Calculations on BaNb2O6 (Pmma) (-0.8% biaxial strain in the (010) plane) with DFT-HSE06 yield a calculated band gap E_g of 3.27 eV. In the lab, unstrained BaNb2O6 (C2221) shows a band gap of 3.84 eV (powder, diffuse reflectance).
Calculations on InAl5P6 (C222) (-1.5% biaxial strain in the (001) plane) with PET-MAD-S 1.6+D3(BJ) (machine-learned potential) yield a strain-induced change in total energy of 3.455 meV per atom and a ⟨σ_∥⟩ (tension positive) of -1.825 GPa.
Calculations on H3PS4 (Cm) with TASK yield a hole eff. mass (directional harmonic avg.) of 1.652 m0.
Calculations on HfTi2PdNi3P4 (Pm) with DFT-PBEsol yield an elastic-constant Debye temperature T_D of 475.0 K.
With DFT-PBEsol, we obtain for Ti4Co2AgIn4 (P2/m) an E_f of -0.28 eV/atom.
Calculations on carbonyl sulfide (COS) (R3m) (at 4 GPa) with HSE06+BSE yield a binding energy of the first direct exciton of 2.641 eV and an index of refraction n at a wavelength of 589 nm accounting for electron-hole attraction of 1.990. Measurements on COS (R3m) find a refractive index of 1.574 (film, at 670 nm, 50 K, two-angle laser interferometry).
Calculations on CsVBr6 (F-43m) with DFT-r2SCAN yield an average volume per atom of 37.5 Å3/atom.
Calculations on SrCa4Ag5 (P4/mmm) with DFT-HSE06 yield a calculated band gap E_g of 0.00 eV.
With rSCAN, we obtain for NaAlSiS4 (I-4) a calculated band gap E_g of 4.45 eV.
With DFT-HSE06, we obtain for Al3In3Sb4As2 (P3m1) a calculated band gap E_g of 0.37 eV.
Calculations on Ta3TiC2Ge2 (P3m1) with DFT-PBEsol yield a bulk modulus K of 207 GPa.
Calculations on alpha-carbon tetrafluoride (C2/c) (at 1 GPa) with HSE06+D3 (remark: doubtful: the pseudopotential, basis or grid may have caused an error) yield an average volume per atom of 12.0 Å3/atom. When CF4 (C2/c) at ambient pressure is measured, the volume is 13.32 Å³/atom (diffraction).
With HISS, we obtain for C4H12I4N2 (P-1) a calculated direct gap E_g,dir of 3.256 eV and a hole eff. mass (directional harmonic avg.) of 1.344 m0.
Calculations on Fe2Pt2PdNi2 (C2/m) (+1% uniaxial strain along [001]) with PBEsol+DMFT yield a calculated band gap E_g of 0.00 eV.
Calculations on Cu6Se (R-3m) (on the lattice of Pd6Se) with DFT-PBEsol yield an electronic density of states near the Fermi level (within about 0.2 eV) of 0.258 states/eV per atom.
Calculations on Zr2Ti2S7Se (Cm) (at 4 GPa) with DFT-HSE06 yield a calculated direct gap E_g,dir of 0.204 eV.
Calculations on In2W3O12 (Pbcn) (+3% biaxial strain in the (001) plane, other dimensions held) with PET-OMAD-S (machine-learned potential) yield a strain-induced change in total energy of 10.60 meV per atom and a ⟨σ_∥⟩ (tension positive) of 3.187 GPa.
Calculations on B2Al2P3Sb (Cm) with MACE-MPA-0+D3(BJ) (machine-learned potential) yield a G_Hill of 38.96 GPa, an E_VRH of 102.4 GPa, a ν_VRH of 0.314, an empirically predicted hardness H_V of 5.884 GPa, a v_L (polycrystal) of 6.399 km s⁻¹ and an aggregate shear-wave velocity V_S of 3.332 km s⁻¹.
With r2SCAN+rVV10, we obtain for C5Cl3MnO5Sn (P21/c) an average volume per atom of 18.8 Å3/atom. Experiment gives C5Cl3MnO5Sn (P21/c) a volume of 20.69 Å³/atom (diffraction).
With DFT-r2SCAN, we obtain for Fe3Pt2Ni (P3m1) a magnetic moment per atom of 1.75 μ_B/atom.
With DFT (LDA), we obtain for carbon ditelluride (CTe2) (Pbcn) (at 1 GPa) a hole eff. mass (directional harmonic avg.) of 0.269 m0.
Calculations on In5GaP6 (P3m1) with DFT-PBEsol yield a hole eff. mass (directional harmonic avg.) of 0.149 m0.
With DFT-r2SCAN, we obtain for MnCdZn2 (I4/mmm) an average volume per atom of 16.0 Å3/atom.
Calculations on W2MoSe3STe2 (P1) (P1 order with 46% unlike pairs) with GW (G0W0@r2SCAN) yield a calculated band gap E_g of 1.28 eV.